Computed values

Crystal & Space group & System & experimental value & Theory & Remark & Result \\
\hline
YZnSi & P-62m & - & - & PW91 & doubtful: it includes the strain energy of another functional's geometry & ΔH$_f$ -0.53 eV/atom \\
InAl$_2$Sb$_3$ & P1, No. 1 & +4.5% uniaxial strain along [001] & - & r2SCAN0 & - & calculated band gap 2.00 eV \\
PbTeO3 & P21/m & - & - & PBEsol & doubtful & electron effective mass m* 0.78 m_0 \\
LaI$_2$ & - & freestanding sheet, +3.2% biaxial strain in its plane & - & r2SCAN & - & workfunction 3.84 eV \\
Fe$_3$Co$_2$Mn & P$\bar{3}$m1, No. 164 & - & - & PBEsol & - & ΔH$_f$ 0.05 eV/atom \\
TaW$_2$CN$_2$ & P3m1, No. 156 & at 2 GPa & - & r2SCAN & - & cell parameter a 3.077 Å; mass density 13.10 g/cc; mean distance to the closest neighbouring atom 1.962 Å; average distance from the Ta site to its 4 nearest neighbors 2.059 Å \\
hexagonal WO$_3$ & P6/mmm, No. 191 & +3% uniaxial strain along [1-100], other dimensions held & - & PET-OMAD-S (machine-learned potential) & - & strain energy 15.04 meV atom⁻¹; σ (uniaxial, tension positive) 10.51 GPa \\
Ge2STe & Cm & +2.4% uniaxial strain along [100] & - & PBE & - & lattice parameter b 4.023 Å; unit cell dimension c 6.857 Å; mass density 5.021 g/cc; mean distance to the closest neighbouring atom 2.590 Å; shortest Ge–neighbor distance in the first coordination shell 2.485 Å; average lateral strain -0.361 % \\
wurtzite ZnS & P63mc & -2.4% biaxial strain in the (0001) plane & unstrained ZnS (P63mc): volume = 19.81 Å³/atom (diffraction) & Stillinger-Weber (force field) & - & volume 19.4 Å^3/atom \\
L10 PtZn & P4/mmm & - & a = 2.864, c = 3.51 Å (diffraction) & PBE & - & mass density 14.79 g/cc; mean distance to the closest neighbouring atom 2.693 Å; cell parameter a 2.880 Å; unit cell dimension c 3.524 Å; average distance from the Zn site to its 12 nearest neighbors 2.756 Å \\
ordered Ge$_{0.5}$Si$_{0.5}$O$_2$ & F$\bar{4}$3m, No. 216 & - & - & PBEsol & without LO-TO splitting & top zone-centre optical mode 1144 cm⁻¹ \\
GeSi$_2$O$_6$ & C222, No. 21 & +1.5% uniaxial strain along [010] & - & rigid-ion Morse (force field) & - & volume 15.0 Å^3/atom \\
ScLaAl$_2$O$_6$ & P$\bar{3}$m1, No. 164 & - & - & PBE & - & hole effective mass m$_h$* harmonically averaged over directions 1.738 m_0; Voigt–Reuss–Hill shear modulus 67.70 GPa; VRH-averaged elastic modulus E 178.7 GPa; elastic stiffness constant C$_{11}$ 215.4 GPa; elastic stiffness constant C$_{12}$ 116.1 GPa \\
TaSi2C3 & P3m1 & -0.8% biaxial strain in the (0001) plane & - & PBEsol & - & DOS near E$_F$ (about ±0.4 eV) 0.217 states/eV per atom; strain energy 2.196 meV atom⁻¹; mean in-plane normal stress in the tension-positive convention -3.725 GPa \\
1T-SnS$_2$ & - & -1.2% biaxial strain in the (0001) plane & unstrained SnS2 (CdI2 type, berndtite, P-3m1): band gap = 2.2 eV & PBE+D3(BJ) & - & calculated band gap 1.34 eV \\
half-Heusler ScNiSb & F-43m & - & - & LDA & - & volume 17.7 Å^3/atom \\
ordered Bi$_2$Se$_{0.75}$Te$_{0.25}$ & P3m1, No. 156 & - & - & r2SCAN+D3(BJ) & - & mass density 8.865 g/cc; mean distance to the closest neighbouring atom 3.016 Å; cell parameter a 4.266 Å; unit cell dimension c 24.20 Å; average distance from the Te site to its 6 nearest neighbors 3.296 Å \\
rock-salt CrN & Fm-3m & - & - & PBEsol & not the ground state & net magnetic moment μ 0.87 μB per atom \\
MgFeO$_3$ & R$\bar{3}$, No. 148 & +2% biaxial strain in the (0001) plane & - & PBEsol & - & net magnetic moment μ 0.40 μB per atom \\
SrNaIn$_2$ & Fm$\bar{3}$m, No. 225 & -1.6% uniaxial strain along [110] & - & WC & - & calculated band gap 0.00 eV \\
TiSe$_2$ & - & freestanding sheet & - & RPBE & doubtful & lowest zone-centre optic mode frequency (negative when imaginary) 104.1 cm⁻¹ \\
TiO$_2$-II & - & - & TiO2 (P42/mnm): volume = 10.41 Å³/atom (diffraction) & PBE & - & volume 10.5 Å^3/atom \\
GaFeO$_3$ & R32, No. 155 & +2.4% biaxial strain in the (11-20) plane & unstrained GaFeO3 (orthorhombic Pc2_1n, Pna21): saturation moment per atom = 0.09 μB (ceramic, 5 K, vibrating sample magnetometry) & PBE & not the ground state & net magnetic moment μ 1.00 μB per atom \\
Pb2ZrTiO6 & P4mm & - & - & PBE & - & calculated lowest direct band-gap energy E$_{dir}$ 2.090 eV \\
tetragonal Mo$_2$N & - & +2% uniaxial strain along [001] & - & PBE & - & DOS near E$_F$ (about ±0.2 eV) 0.664 states/eV per atom \\
AgInPCl & P3m1, No. 156 & - & - & revPBE & - & volume 28.6 Å^3/atom \\
InBPSb & Pmm2 & - & - & PBE & doubtful & average Fermi velocity 6.403 10⁵ m/s \\
In2GaYN4 & Pm & - & - & PBEsol & - & transverse elastic wave velocity in the polycrystal 2.766 km/s; Θ$_D$ (elastic) 376.2 K \\
Mo$_4$Re & C2/m, No. 12 & +1% biaxial strain in the (001) plane, other dimensions held & - & LAK & - & DOS near E$_F$ (about ±0.2 eV) 0.719 states/eV per atom \\
Au$_2$Sb & P4/nmm, No. 129 & - & - & MS2 & - & DOS near E$_F$ (about ±0.2 eV) 0.440 states/eV per atom \\
ThNi2Ge2 & I4/mmm & +1.5% biaxial strain in the (001) plane & - & r2SCAN & - & lowest zone-centre optic mode frequency (negative when imaginary) 19.09 cm⁻¹ \\
Ru$_5$Mo$_3$ & R32, No. 155 & - & - & AM05 & doubtful & DOS near E$_F$ (about ±0.2 eV) 1.022 states/eV per atom \\